Simulation summary

Crystal  Space group  Method  Result  lab value
CGT  R$\bar{3}$  r2SCAN+rVV10 fit to orders  width of the magnon spectrum from mapping the energies of magnetic orders onto a spin model 80 meV; paramagnetic Curie temperature θ$_{p}$ by total-energy mapping of magnetic orders 224 K; magnon stiffness by total-energy mapping analysis 102 meV Å²  spin stiffness 38 meV Å² (give or take 7, a mean over directions, at low temperatures, from magnetisation by Bloch's law, on single crystals)
barium monoferrite  P6$_{3}$22  r2SCAN+U fit to orders  width of the magnon spectrum from mapping the energies of magnetic orders onto a spin model 144 meV; paramagnetic Curie temperature θ$_{p}$ by total-energy mapping of magnetic orders -1457 K; magnon velocity from energy mapping 46.4 km s⁻¹; Néel temperature in the mean-field approximation from a fit to the energies of magnetic configurations 1402 K  -
BaFe$_{2}$P$_{2}$O$_{8}$  R$\bar{3}$  r2SCAN+U fit to orders  width of the magnon spectrum from mapping the energies of magnetic orders onto a spin model 29 meV; paramagnetic Curie temperature θ$_{p}$ by total-energy mapping of magnetic orders -23 K; magnon velocity from energy mapping 5.7 km s⁻¹; Néel temperature in the mean-field approximation from a fit to the energies of magnetic configurations 170 K  -
Mn$_{2}$Rb$_{3}$Br$_{7}$  I4/mmm  r2SCAN+U+rVV10 fit to orders  width of the magnon spectrum from mapping the energies of magnetic orders onto a spin model 10 meV; paramagnetic Curie temperature θ$_{p}$ by total-energy mapping of magnetic orders -139 K; magnon velocity from energy mapping 5.6 km s⁻¹  -